CdCl2 [R-3m] was studied in r2SCAN+rVV10, where its volume equals 25 Å³/atom. Measurements on CdCl2 (R-3m) find a volume of 24.94 Å³/atom (diffraction).